DFT results

Measurements on unstrained Sr4Ti3O10 (I4/mmm) find an electronic permittivity of 4.7 (powder, infrared reflectivity fit).
Task: estimate the GGA-PBEsol result for Sr4Ti3O10 [I4/mmm] (+1% biaxial strain in the (001) plane).
Answer: softest optical mode frequency at q = 0 (negative if unstable) -94.33 cm-1, mean electronic dielectric constant ε_∞ 5.652, zero-frequency electronic refractive index (directional average) 2.377 and Δn (n_e − n_o) -0.036

Q: What does DFT-LDA give for In3B2As5 [Imm2]?
A: The average volume per atom is 21 Å3/atom.

Task: estimate the r²SCAN+rVV10 result for MnRhBi [F-43m].
Answer: average volume per atom 20 Å3/atom

Task: estimate the r²SCAN result for TaPt2 [Immm].
Answer: N(E) within ~0.2 eV of E_F 0.498 states/eV per atom and Fermi-surface average of v_F 6.336 10⁵ m/s

Q: What does HSE give for Ba3Mg4O7 [Immm]?
A: The N(E) within ~0.4 eV of E_F is 0.075 states/eV per atom.

Q: What does r²SCAN give for Sn3Ge5 [P-43m]?
A: The heat of formation is 0.0 eV/atom.

Task: estimate the GGA-PBEsol result for Zr2Ru [P-3m1].
Answer: bulk elastic modulus 152 GPa

Task: estimate the TASK result for FrNa2AsO4 [I-42m].
Answer: electron effective mass m* 0.49 m0

Task: estimate the r²SCAN result for Hf2VC [P6_3/mmc].
Answer: mass per unit volume 10.85 g/cm3, average distance from each atom to its closest neighbor 2.441 Å, lattice parameter along the a axis 3.215 Å, c-axis lattice parameter 14.36 Å and Hf-site bond length averaged over the 3 nearest neighbours 2.277 Å

Q: What does r²SCAN give for Au5Tl [Cmmm]?
A: The heat of formation is 0.1 eV/atom.

Task: estimate the DFT-LDA result for MgAg2GeS4 [P-42m].
Answer: electron effective mass m* 0.28 m0

Task: estimate the HSE result for Y2HfIn3 [P4/mmm].
Answer: heat of formation -0.4 eV/atom